Q: What does DFT (PBEsol) give for O3-NaRhO2 (under biaxial strain of -3% in the (0001) plane) (remark: doubtful)?
A: The mh* (harmonic average over directions) is 3.172 m₀.

Q: What does DFT (PBE) give for KLiTa2O6 (#155)?
A: The mh* (harmonic average over directions) is 2.132 m₀.

Task: estimate the PBE+D3(BJ) result for Ga3InO6 (Cm) (remark: doubtful).
Answer: mh* (harmonic average over directions) 0.621 m₀

Q: What does RPBE give for TiSiO4 (#30)?
A: The mh* (harmonic average over directions) is 1.521 m₀.

Task: estimate the PBEsol+U result for TiO2 (#137) (remark: doubtful).
Answer: mh* (harmonic average over directions) 1.206 m₀
Experiment gives TiO2 (anatase, I41/amd) a hole mass of 0.8 m_e (298 K).

Q: What does PBE+D3(BJ) give for CsRbGe2Br6 (#123)?
A: The mh* (harmonic average over directions) is 0.076 m₀.

Task: estimate the DFT (PBEsol) result for Cs5Cl3Br2 (#65) (uniaxial ε_[010] = +2%, ε⊥ = 0).
Answer: mh* (harmonic average over directions) 1.216 m₀, strain energy 1.099 meV/atom and uniaxial stress (tension positive) 0.552 GPa

Task: estimate the DFT (PBE) result for rock-salt RbBr (Fm-3m) (+1% biaxial strain in the (001) plane).
Answer: mh* (harmonic average over directions) 1.428 m₀

Task: estimate the LAK result for GeSi7 (#160).
Answer: mh* (harmonic average over directions) 0.222 m₀

Task: estimate the DFT (r2SCAN) result for Cs2LiLaI6 (#225) (remark: doubtful).
Answer: mh* (harmonic average over directions) 1.042 m₀

Q: What does DFT (r2SCAN) give for SrY2SnO6 (#155) (remark: doubtful)?
A: The mh* (harmonic average over directions) is 2.541 m₀.

Q: What does DFT (PBEsol) give for CdAs2 (I4122) (remark: doubtful: the gap is so narrow that the bands may be inverted)?
A: The mh* (harmonic average over directions) is 0.167 m₀.
As measured, it has a hole mass of 0.346 m_e (in the basal plane, cyclotron resonance).